| formula | symmetry | case | method | remark | result | expt. |
|---|---|---|---|---|---|---|
| Ga6PAs5 | C2, monoclinic | uniaxial strain ε = +1% along [100] | GW (G₀W₀@PBEsol) | - | computed minimum vertical band gap 1.345 eV | - |
| HfZr2Pd4As4 | Pm, monoclinic | +2.25% strain along [001], no Poisson relaxation | hybrid DFT (HSE06) | doubtful: the average over energy may be far from the value at the Fermi level itself, and can even change the other way | DOS near E_F (about ±0.4 eV) 0.120 states/eV per atom | - |
| La4VP2Se | P2/m | - | DFT (r2SCAN) | not the ground state | E_form -1.24 eV atom⁻¹ | - |
| silicon(IV) oxide | Ia-3d, cubic | -1.5% equibiaxial strain in (111) | DFT (PBEsol) | - | frequency of the lowest Γ-point optical mode (negative values denote imaginary frequencies) -28.12 cm^-1; average electronic part of the relative permittivity 2.068; long-wavelength refractive index n_∞ averaged over polarisation directions 1.438; birefringence (n_e − n_o) 0.009 | unstrained SiO2 (amorphous): electronic permittivity 2.25; unstrained SiO2 (cristobalite): refractive index 1.487 (at 589 nm); unstrained SiO2 (quartz (amethyst), P3121): size of the birefringence 0.009 (single crystal) |
| LaPtIn4Ga2 | P4/mmm, tetragonal | +1.5% equibiaxial strain in (001) | DFT (r2SCAN) | - | DOS near E_F (about ±0.2 eV) 0.300 states/eV per atom; strain energy 3.688 meV atom⁻¹; mean in-plane stress σ_∥ (positive = tensile) 1.673 GPa | - |
| La2BiAs | P4/mmm, tetragonal | external pressure of 0.5 GPa | PET-MAD-S 1.6 (machine-learned potential) | - | mean atomic volume 32.5 Å3/atom | - |
| Cs2Cu2CrTe4 | C2/m, monoclinic | - | DFT (PBEsol) | - | E_form -0.45 eV atom⁻¹ | - |
| Y4Ag2ZnGa | R-3m, rhombohedral | +1.12% shear, axes [1-100] and [11-20] | hybrid DFT (HSE06) | - | computed electronic band gap 0.00 eV | - |
| In7GaSb5As3 | P3m1, trigonal | external pressure of 8 GPa | DFT (r2SCAN) | - | unit-cell edge length a 4.278 Å; unit cell dimension c 28.48 Å; mass density 6.279 g/cm³; nearest-neighbor distance averaged over all atoms 2.606 Å; d_min(Ga–first shell) 2.538 Å; maximum first-shell bond length around gallium 2.573 Å | - |
| Ba2Nb5O9 | P4/mmm, tetragonal | - | DFT (r2SCAN) | - | unit-cell edge length a 4.179 Å; unit cell dimension c 12.24 Å; mass density 6.857 g/cm³; nearest-neighbor distance averaged over all atoms 2.163 Å; d_min(O–first shell) 1.966 Å; maximum first-shell bond length around oxygen 2.162 Å | a = 4.17, c = 12.228 Å (diffraction) |
| PtWSe4 | R-3m, rhombohedral | - | rev-vdW-DF2 | - | DOS near E_F (about ±0.2 eV) 0.259 states/eV per atom | - |
| L12 Ni3Sn | Pm-3m, cubic | - | DFT (r2SCAN) | - | compression modulus 186 GPa | - |
| Au2CuSn | Fm-3m | at 6 GPa | rev-vdW-DF2 | - | DOS near E_F (about ±0.2 eV) 0.270 states/eV per atom; average Fermi velocity 9.054 10⁵ m/s | - |
| Hf4Nb4Mo | I4/mmm, tetragonal | - | PET-OMAD-S (machine-learned potential) | - | mean atomic volume 18.9 Å3/atom | - |
| Li2TaNbO6 | R3, rhombohedral | - | hybrid DFT (HSE06) | - | computed minimum vertical band gap 5.198 eV | - |
| CaAuAg3 | I4mm, tetragonal | fixed CaAuCd3 cell | DFT (r2SCAN) | - | DOS near E_F (about ±0.2 eV) 0.394 states/eV per atom; Voigt–Reuss–Hill shear modulus 12.97 GPa; modulus of elasticity (Hill average) 34.83 GPa; C11 46.47 GPa; C12 26.45 GPa; C13 31.69 GPa | - |